Calculated properties

compound, symmetry, case, functional, remark, result, expt.
In2Ga3As2Bi3, Imm2, +1.5% biaxial strain in the (001) plane, DFT-r2SCAN, -, cell parameter a 4.470 Å; lattice parameter b 4.481 Å; c-axis lattice parameter 30.91 Å; calculated density 6.522 g/cm³; mean distance to the closest neighbouring atom 2.682 Å; shortest In–neighbor distance in the first coordination shell 2.683 Å, -
tetragonal Ba2ScTaO6 (barium scandium tantalum oxide), P4/mmm, -, SevenNet-0 (machine-learned potential), -, bulk modulus K 140 GPa, -
hexagonal TiMo2TaSe8 (titanium molybdenum tantalum selenide), P-6m2, same cell size and shape as TiMo2TaS8, r2SCAN+rVV10, -, density of states within about 0.4 eV of the Fermi energy 0.297 states/eV per atom, -
hexagonal Pt2Zn4InSi (platinum zinc indium silicide), P-6m2, -, PET-OMAD-S (machine-learned potential), -, atomic volume 16 Å³/atom, -
trigonal CsHgScF6 (cesium mercury scandium fluoride), P312, same cell size and shape as CsHgGaF6, DFT (LDA), -, electron band mass 0.84 m0, -
tetragonal Li10SiP2Se12, P4_2mc, -0.5% strain applied along the [100] axis, HISS, -, theoretical minimum vertical band gap 2.983 eV, -
tetragonal ZrNi5Ag2 intermetallic, I4/mmm, -, DFT-r2SCAN, -, density of states within about 0.2 eV of the Fermi energy 0.591 states/eV per atom, -
Ba2LaTaO6, C2/m, -, DFT-HSE06, -, theoretical minimum vertical band gap 5.207 eV, -
tetragonal BaNdV2O5 (barium neodymium vanadium oxide), P4/mmm, same cell size and shape as BaNdMn2O5, DFT-PBEsol, -, largest atomic spin magnetic moment 2.963 μB, -
C8H6N2O2Se4, P-1, -, BEEF-vdW, doubtful, reciprocal of the direction-averaged inverse hole effective mass 0.852 m0, -
orthorhombic ZnGeN2, -, +2% strain applied along the [001] axis, DFT-r2SCAN, -, atomic volume 12 Å³/atom, unstrained ZnGeN2 (Pna21): volume 11.40 Å³/atom (diffraction)
rhombohedral Hf2MnRu3 intermetallic, R-3m, -, DFT-r2SCAN, -, formation energy -0.5 eV per atom, -
rhombohedral W2Co3Cu intermetallic, R-3m, same cell size and shape as Nb2Co3Cu, DFT-r2SCAN, -, vt (polycrystal) 2.309 km/s; Debye temperature from elastic constants 331.9 K, -
triclinic C4H6N2O4, P-1, at 1 GPa, HSE06+D3, -, atomic volume 8 Å³/atom, "C4H6N2O4 (P-1) at ambient pressure: volume 9.08 Å³/atom (150 K, diffraction)"
orthorhombic YTiAu6 intermetallic, Pmm2, -, SevenNet-l3i5 (machine-learned potential), -, atomic volume 19 Å³/atom, -
Hg3Cd5S7Se, P3m1, -, PET-MAD-S 1.6 (machine-learned potential), -, stiffness matrix element C44 11.52 GPa; νH 0.387; polycrystalline P-wave velocity 3.589 km/s; vt (polycrystal) 1.541 km/s; Debye temperature from elastic constants 174.9 K, -
orthorhombic Cd5HgSTe5, Pmm2, -, TPSSh, -, theoretical minimum vertical band gap 1.029 eV, -
monoclinic Li2RuO3 (lithium ruthenium oxide), C2/c, ordered C2 structure with 56% unlike-atom pairs, DFT (LDA), -, total magnetic moment per atom 0.2 μB/atom, -
orthorhombic Hf7ZrC2N2, Pmm2, -, MACE-MPA-0 (machine-learned potential), -, atomic volume 16 Å³/atom, -
1T-HfS2, P-3m1, +2% strain applied along the [0001] axis, DFT-r2SCAN, -, reciprocal of the direction-averaged inverse hole effective mass 0.357 m0, -
triclinic YSc2GaN4 (yttrium scandium gallium nitride), P1, ordered P1 structure with 50% unlike-atom pairs, DFT-HSE06, -, energy measured from that of the Cm ordering with an unlike-pair fraction of 54% 11.47 meV/atom, -
monoclinic Rh6PdCu intermetallic, C2/m, ordered C2/m structure with 83% unlike-atom pairs, DFT-r2SCAN, -, density of states within about 0.4 eV of the Fermi energy 1.290 states/eV per atom; energy measured from that of the C2/m ordering with an unlike-pair fraction of 50% -2.295 meV/atom, -
tetragonal Mo2Fe3Al intermetallic, P4/mmm, -, DFT-PBEsol, -, calculated density 8.558 g/cm³; mean distance to the closest neighbouring atom 2.522 Å; cell parameter a 2.895 Å; c-axis lattice parameter 8.948 Å; avg. NN distance at the Mo site (14 neighbors) 2.713 Å, -
Ir5CuAl4, P4/mmm, "-1.5% biaxial strain in the (001) plane, other dimensions held", rMS-RPBEl, -, density of states within about 0.2 eV of the Fermi energy 0.282 states/eV per atom, -
cubic ZnIr2Ge (zinc iridium germanide), Fm-3m, -, WC, -, atomic volume 14 Å³/atom, -
tetragonal Fe3Pt2Pd intermetallic, P4/mmm, ferromagnetic alignment, DFT-r2SCAN, -, density of states within about 0.4 eV of the Fermi energy 0.619 states/eV per atom; spin polarization near EF -57.90 %; largest atomic spin magnetic moment 3.284 μB, -
monoclinic Mn7Ga2O6 (manganese gallium oxide), C2/m, -, DFT-r2SCAN, -, total magnetic moment per atom 1.9 μB/atom, -
Ni2AuCuIn8, P422, +2.25% shear strain between [001] and [110], DFT-PBEsol, -, density of states within about 0.4 eV of the Fermi energy 0.421 states/eV per atom; energy difference ΔE with respect to the unstrained lattice 0.561 meV/atom; σ_shear 0.398 GPa, -
trigonal MgCd3SSe3, P3m1, -3% isotropic strain within the (0001) plane, DFT-HSE06, -, cell parameter a 4.143 Å; c-axis lattice parameter 14.26 Å; calculated density 4.939 g/cm³; mean distance to the closest neighbouring atom 2.564 Å; shortest S–neighbor distance in the first coordination shell 2.536 Å; distance from S to its farthest first-shell neighbor 2.546 Å, -
tetragonal CaPdBN, P4/nmm, +1% isotropic strain within the (110) plane, DFT-HSE06, doubtful, energy difference ΔE with respect to the unstrained lattice 2.079 meV/atom, -
monoclinic N, P2_1, -, LAK, -, theoretical bandgap 7.6 eV, "N2 (Pa-3): optical gap 8.5 eV (film, 6 K, VUV absorption)"
tetragonal VMnNi2 intermetallic, I4/mmm, -, MACE-MPA-0 (machine-learned potential), -, stiffness matrix element C44 134.5 GPa; νH 0.260, -